First-principles data

We ran GGA-PBEsol on D019 AlTi3 and found that its shear modulus is 63 GPa and its Young's modulus is 161 GPa. In experiments on AlTi3 (P63/mmc), the shear modulus is 59 GPa and the Young's modulus is 145 GPa (polycrystal, 298 K, stoichiometric binary).

When LiSbTe2 (R-3m) is calculated with r²SCAN+rVV10, the shear modulus is 22 GPa and the Young's modulus is 55 GPa.

When trigonal Ir2CaP2 (P3_221) is calculated with r2SCAN meta-GGA, the shear modulus is 55 GPa and the Young's modulus is 146 GPa.

We ran r²SCAN+rVV10 on tetragonal In3CdCs (I4mm) and found that its shear modulus is 16 GPa and its Young's modulus is 41 GPa.

When BaSeF (C2/m) is calculated with r2SCAN meta-GGA, the shear modulus is 22 GPa and the Young's modulus is 56 GPa.

When monoclinic NbCuTe2 (P2_1/m) is calculated with r²SCAN+rVV10, the shear modulus is 43 GPa and the Young's modulus is 109 GPa.

We ran r2SCAN meta-GGA on Sc2TcSi2 (P4/mbm) and found that its shear modulus is 91 GPa and its Young's modulus is 224 GPa.

We ran r²SCAN+D4 on PtTe (R-3m) and found that its shear modulus is 28 GPa and its Young's modulus is 74 GPa.

When MgCd3 (P63/mmc) is calculated with DFT-LDA, the shear modulus is 17 GPa and the Young's modulus is 48 GPa. In experiments on it, the shear modulus is 11 GPa (Voigt average from measured stiffnesses).

When Sr2PtCu (P21/m) is calculated with r2SCAN meta-GGA, the shear modulus is 22 GPa and the Young's modulus is 57 GPa.

When pyroxene LiGe2VO6 is calculated with r2SCAN meta-GGA, the shear modulus is 60 GPa and the Young's modulus is 151 GPa.

We ran r2SCAN meta-GGA on monoclinic CuPdSr2 (P2_1/m) and found that its shear modulus is 19 GPa and its Young's modulus is 48 GPa.

We ran r2SCAN meta-GGA on Zr3Te (I-4) and found that its shear modulus is 43 GPa and its Young's modulus is 113 GPa.

We ran r²SCAN+U on orthorhombic V2SrO6 (Pnma) and found that its shear modulus is 46 GPa and its Young's modulus is 116 GPa.

When Ba2CoReO6 (Fm-3m) is calculated with r²SCAN+U, the shear modulus is 63 GPa and the Young's modulus is 165 GPa.

When orthorhombic CoZrSi (Pnma) is calculated with r2SCAN meta-GGA, the shear modulus is 96 GPa and the Young's modulus is 241 GPa.

When tetragonal ordered Mg0.2Zn0.8Ag (P4/mmm) is calculated with r2SCAN meta-GGA, the shear modulus is 32 GPa and the Young's modulus is 86 GPa.

We ran r²SCAN+rVV10 on hexagonal Ni12Li2P7 (P-6) and found that its shear modulus is 53 GPa and its Young's modulus is 144 GPa.

We ran r2SCAN meta-GGA on tetragonal PdV7 (I4/mmm) and found that its shear modulus is 66 GPa and its Young's modulus is 179 GPa.

We ran r2SCAN meta-GGA on ilmenite-type ZnTiO3 (R-3) and found that its shear modulus is 63 GPa and its Young's modulus is 170 GPa.

When orthorhombic ThAgCsS3 (Cmcm) is calculated with r²SCAN+rVV10, the shear modulus is 22 GPa and the Young's modulus is 55 GPa.

We ran r2SCAN meta-GGA on hexagonal GaLuO3 (P6_3cm) and found that its shear modulus is 87 GPa and its Young's modulus is 225 GPa.

We ran r2SCAN meta-GGA on L21 InCu2Ho and found that its shear modulus is 46 GPa and its Young's modulus is 119 GPa.

When trigonal MnMg3Te4 (P-3m1) is calculated with r2SCAN meta-GGA, the shear modulus is 24 GPa and the Young's modulus is 61 GPa.

When orthorhombic Bi2Sc3Se (Fddd) is calculated with r2SCAN meta-GGA, the shear modulus is 41 GPa and the Young's modulus is 103 GPa.

We ran r2SCAN meta-GGA on orthorhombic Co4Zr3Ge2Si2 (Immm) and found that its shear modulus is 110 GPa and its Young's modulus is 268 GPa.

When cubic Ta3SiN4 (Pm-3m) is calculated with r2SCAN meta-GGA, the shear modulus is 91 GPa and the Young's modulus is 247 GPa.

We ran r2SCAN meta-GGA on pyrite IrO2 and found that its shear modulus is 159 GPa and its Young's modulus is 410 GPa.

When orthorhombic MgCaO2 (Pmmn) is calculated with r2SCAN meta-GGA, the shear modulus is 93 GPa and the Young's modulus is 226 GPa.

We ran r²SCAN+rVV10 on Si2TeSe (Pm) and found that its shear modulus is 15 GPa and its Young's modulus is 37 GPa.

When hexagonal Sn4Cu8Ca3 (P6_3mc) is calculated with r2SCAN meta-GGA, the shear modulus is 36 GPa and the Young's modulus is 93 GPa.

When monoclinic Ca2O2Cl2 (C2/m) is calculated with r2SCAN meta-GGA, the shear modulus is 12 GPa and the Young's modulus is 29 GPa.